{"compound": "AlGa2N3", "space_group": "P3m1", "system": "P = 9 GPa", "method": "PW91", "conduction-band effective mass [m_e]": 0.25}
{"compound": "AlB3N2P2", "space_group": "P3m1", "system": "ε_biax = +2.4% in the (0001) plane, all other strains zero", "method": "r²SCAN+D3(BJ)", "mean nearest-neighbor separation [angstrom]": 1.861, "min. P–1NN distance [angstrom]": 2.012, "longest P bond length in the first coordination shell [angstrom]": 2.039}
{"compound": "Ti2ZrMoC4", "space_group": "P2/m", "method": "PET-MAD-S 1.6 (machine-learned potential)", "ΔHf [eV/atom]": -0.77}
{"compound": "half-Heusler ScAuSn", "space_group": "F-43m", "expt.": "volume = 22.04 Å³/atom (diffraction)", "method": "PET-OMAD-S (machine-learned potential)", "V/N [Å³ per atom]": 22.0}
{"compound": "Th2AlAu3", "space_group": "P-6m2", "method": "PBEsol", "calculated Eg [eV]": 0.00}
{"compound": "half-Heusler SnNiZr", "space_group": "F-43m", "system": "ε_biax = +2% in the (001) plane, all other strains zero", "method": "LDA", "strain energy [meV atom⁻¹]": 15.12, "avg. in-plane stress (+ = tension) [GPa]": 6.386}
{"compound": "FeRu", "space_group": "Cm", "system": "biaxial ε∥ = -1%, (001) plane", "method": "PBEsol", "remark": "doubtful", "a-axis length [angstrom]": 8.365, "b [angstrom]": 2.548, "c-axis length [angstrom]": 7.205, "calculated density [g cm⁻³]": 11.22, "mean nearest-neighbor separation [angstrom]": 2.493, "min. Fe–1NN distance [angstrom]": 2.473}
{"compound": "ScY3O6", "space_group": "Cmc2_1", "method": "r2SCAN", "calculated density [g cm⁻³]": 5.012, "mean nearest-neighbor separation [angstrom]": 2.135, "a-axis length [angstrom]": 8.912, "b [angstrom]": 10.94, "c-axis length [angstrom]": 5.540, "d_min(Sc–any atom) [angstrom]": 1.984}
{"compound": "Sb2Se2Te", "space_group": "R3m", "system": "ε_biax = +3% in the (0001) plane, all other strains zero", "method": "PET-MAD-S 1.6+D3(BJ) (machine-learned potential)", "remark": "without LO-TO splitting", "highest-frequency Γ mode without LO–TO splitting [1/cm]": 183}
{"compound": "AlGaInAs3", "space_group": "Cm", "method": "r2SCAN", "orientationally averaged effective hole mass (harmonic average) [m_e]": 0.155}
{"compound": "ordered GeTe0.5Se0.5", "space_group": "R3m", "system": "biaxial ε∥ = -1%, (0001) plane", "method": "PBEsol", "calculated Eg [eV]": 0.30}
{"compound": "ordered Cd0.25Zn0.75O", "space_group": "P3m1", "method": "PBEsol", "lowest q = 0 optical phonon frequency ν_opt (minus sign if imaginary) [1/cm]": 43.38}
{"compound": "LiNbO3-type SnMgO3", "system": "uniaxial strain ∥ [0001]: -2%", "method": "rigid-ion Morse (force field)", "lowest q = 0 optical phonon frequency ν_opt (minus sign if imaginary) [1/cm]": 188.7}
{"compound": "OsTaLi2O6", "space_group": "R3", "system": "ε_biax = +2.4% in the (0001) plane, all other strains zero", "method": "PBE", "magnetization M [Bohr magnetons per atom]": 0.26}
{"compound": "TiRuBa2O6", "space_group": "P4/mmm", "method": "PBE", "ΔHf [eV/atom]": -2.43}
{"compound": "VMg7", "space_group": "I4/mmm", "method": "PET-OMat-S (machine-learned potential)", "remark": "doubtful", "ΔHf [eV/atom]": 0.16}
{"compound": "tetragonal WO3", "space_group": "P4/ncc", "system": "uniaxial strain ∥ [110]: -3%", "expt.": "unstrained WO3 (P4/ncc): volume = 13.74 Å³/atom (diffraction)", "method": "PBEsol", "V/N [Å³ per atom]": 13.1}
{"compound": "ordered Mg0.5Zn0.5O", "space_group": "P4/mmm", "system": "uniaxial strain ∥ [100]: +1%", "method": "rigid-ion Morse (force field)", "lowest q = 0 optical phonon frequency ν_opt (minus sign if imaginary) [1/cm]": 196.9}
{"compound": "1T-TaSe2", "space_group": "P-3m1", "system": "-4.5% biaxial strain in the (0001) plane", "method": "r²SCAN+rVV10", "electronic density of states near the Fermi level (within about 0.2 eV) [states/eV per atom]": 0.439, "⟨vF⟩ [10⁵ m/s]": 6.384, "strain energy [meV atom⁻¹]": 51.11, "avg. in-plane stress (+ = tension) [GPa]": -8.611}
{"compound": "MoNbS4", "space_group": "P-6m2", "system": "uniaxial strain ∥ [1-100]: +0.5%", "method": "LDA", "electronic density of states near the Fermi level (within about 0.2 eV) [states/eV per atom]": 0.426}
{"compound": "PbSi2C3", "space_group": "Imm2", "system": "+0.8% uniaxial strain along [010]", "method": "mBJ", "orientationally averaged effective hole mass (harmonic average) [m_e]": 0.839}
{"compound": "AgInTe2", "space_group": "P-42_1m", "system": "biaxial ε∥ = +1.5%, (100) plane", "method": "r2SCAN", "strain energy [meV atom⁻¹]": 2.142, "avg. in-plane stress (+ = tension) [GPa]": 0.787}
{"compound": "Mg3Zn3P4", "space_group": "P-43m", "method": "HSE06+D3(BJ)", "calculated min. direct gap [eV]": 1.491}
{"compound": "In3Au2Pd", "space_group": "R3m", "system": "P = 4 GPa", "method": "PBE", "calculated Eg [eV]": 0.00}